DFT results

Compound	Symmetry	System	measured	Theory	Mean atomic volume [Å^3/atom]
PbSi4CGe4	R3m	-	-	DFT-r2SCAN	21.0
AuAgAl4	Cccm	-	-	PET-OMat-S (machine-learned potential)	17.8
PbSi6C5Ge2	R3m	-	-	DFT-PBEsol	14.3
PbGeO4	Cmmm	-	-	SevenNet-l3i5+D3(BJ) (machine-learned potential)	12.0
BaPbPI	Pmm2	-	-	DFT (LDA)	44.3
Sc5AlN6	P31m	-	-	DFT-PBE	13.0
TiNiGeSi	Pm	(001) plane strained biaxially by +1.6%	-	MACE-MPA-0 (machine-learned potential)	14.6
TaNbAsP	Pmm2	-	-	DFT-PBE	16.8
SnSi2Ge3	I-4m2	(001) plane strained biaxially by -1.5%	-	DFT-PBE	23.9
sodalite-type Ca4Al6O13	-	-	volume 15.12 Å³/atom (diffraction)	PET-MAD-S 1.6 (machine-learned potential)	14.8
PbSn	I-4m2	-	-	DFT-r2SCAN	30.0
AgGaSeTe	P4/mmm	-	-	PBE+D4	22.2